compound & symmetry & system & method & calculated bandgap energy [eV] & expt. \\
\hline
zinc-blende ZnS & F-43m & - & hybrid DFT (HSE06) & 3.19 & band gap 3.66 eV (zincblende, 300 K) \\
WZrSi2 & Pmc21 & (010) slab, film thickness 14.9 Å & DFT (PBEsol) & 0.00 & - \\
InAlSeTe & Pm & - & hybrid DFT (HSE06) & 1.33 & - \\
rutile HfO2 & - & (100) slab, film thickness 12.0 Å & DFT (r2SCAN) & 4.57 & bulk HfO2 (phase not stated): band gap 5.9 eV \\
monoclinic Ga2O3 & - & - & HSE06@PBE & 4.02 & band gap 4.8 eV \\
AlCl3 & - & two-dimensional crystal & DFT (PBE) & 5.51 & - \\
CrSi2-type TaGe2 & - & (0001) slab, film thickness 4.5 Å & rVV10 & 0.00 & bulk TaGe2 (C40, P6222): band gap 0 eV (a metal, no gap) \\
2H-SiC & - & (10-10) slab, 16.1 Å thick hydrogen-passivated film & DFT (PBE) & 2.54 & bulk SiC (2H, P63mc): band gap 3.3 eV (indirect) \\
AlCu & - & (10-10) film, about 7 Å thick ({211} on the underlying cubic axes), with Ag for the outermost Cu & revPBE & 0.00 & - \\
Mg3B2O6 & Pnnm & - & DFT (PBE) & 5.48 & - \\
AlInO3 & R3c & - & DFT (PBEsol) & 2.46 & - \\
EuTe & Fm-3m & - & DFT (PBE) & 0.00 & optical gap 2.0 eV (4f-5d edge, optical spectroscopy) \\
ScInN2 & R-3m & (10-10) slab, film thickness 3.8 Å & DFT-LDA & 0.52 & - \\
NbWN2I2 & Cm & sheet, 2 layers & PBE+D3(BJ) & 0.00 & - \\
Rb2PtI6 & Fm-3m & (111) slab, film thickness 6.4 Å & DFT (r2SCAN) & 1.15 & bulk Rb2PtI6 (Fm-3m): optical gap 1.33 eV (powder) \\
GeSiP2 & Cm & (010) slab, film thickness 8.6 Å & DFT (r2SCAN) & 0.00 & - \\